First-principles data

We ran r2SCAN+rVV10 on hexagonal PtPb and found that its ΔEf is -0.28 eV atom⁻¹. As measured, PtPb (P63/mmc) has a formation enthalpy of -69 kJ/mol (give or take 0.034, by direct synthesis calorimetry).
We ran HSE06 on Cl4 I2 Rb2 Te1 (I4/mmm, tetragonal) and found that its calculated bandgap is 2.11 eV.